Simulation summary

[GGA-PBEsol] xenotime yttrium phosphate (remark: without LO-TO splitting): top zone-centre optical mode = 1031 cm-1 [experiment: highest zone-centre phonon = 1058 cm⁻¹ (Raman)]
[PET-OMAD-S (machine-learned potential)] CdZnS2 (P3m1) (remark: without LO-TO splitting): top zone-centre optical mode = 322 cm-1
[PET-OMAD-S (machine-learned potential)] PbAs2O6 (P-31m, No. 162) (remark: without LO-TO splitting): top zone-centre optical mode = 706 cm-1
[GGA-PBEsol] WTaGe2Si2 (P4/mmm) (remark: without LO-TO splitting): top zone-centre optical mode = 405 cm-1
[PET-OMat-S (machine-learned potential)] TaWAl6 (Cmmm) (remark: without LO-TO splitting): top zone-centre optical mode = 398 cm-1
[GGA-PBEsol] monoclinic lanthanum niobate, under 4 GPa pressure (remark: without LO-TO splitting): top zone-centre optical mode = 793 cm-1 [experiment: LaNbO4 (C2/c): highest zone-centre phonon = 803 cm⁻¹ (at room temperature, by Raman spectroscopy, on a polycrystal)]
[GGA-PBEsol] tetragonal Ni2BaAs2 (remark: without LO-TO splitting): top zone-centre optical mode = 250 cm-1 [experiment: highest zone-centre phonon = 235.2 cm⁻¹ (tetragonal ThCr2Si2-type, single crystal, 300 K, polarised Raman scattering)]
[PET-OMAD-S (machine-learned potential)] rocksalt silver bromide, under 2 GPa pressure (remark: without LO-TO splitting): top zone-centre optical mode = 102 cm-1 [experiment: AgBr (Fm-3m) at ambient pressure: highest zone-centre phonon = 79 cm⁻¹ (290 K, far-infrared reflection)]
[GGA-PBEsol] B2 GaCo (Pm-3m, No. 221) (remark: without LO-TO splitting): top zone-centre optical mode = 245 cm-1
[GGA-PBEsol] zinc-blende GaAs (F-43m), +1.5% shear strain between [110] and [001] (remark: without LO-TO splitting): top zone-centre optical mode = 270 cm-1 [experiment: unstrained GaAs (F-43m): highest zone-centre phonon = 269 cm⁻¹ (far-infrared ellipsometry)]
[PW91] RuCuNb2 (P4/mmm) (remark: without LO-TO splitting): top zone-centre optical mode = 206 cm-1
[PET-OMat-S (machine-learned potential)] GaBP2 (P-4m2) (remark: without LO-TO splitting): top zone-centre optical mode = 660 cm-1
[GGA-PBEsol] Ca2BaSb2 (P-3m1, No. 164) (remark: without LO-TO splitting): top zone-centre optical mode = 183 cm-1
[r²SCAN] Ru3Rh (P-6m2, No. 187) (remark: without LO-TO splitting): top zone-centre optical mode = 265 cm-1
[PET-OMAD-S (machine-learned potential)] InBPSb (P3m1, No. 156) (remark: without LO-TO splitting): top zone-centre optical mode = 659 cm-1
[GGA-PBEsol] ZnLa (Pm-3m, No. 221), under 2 GPa pressure (remark: without LO-TO splitting): top zone-centre optical mode = 131 cm-1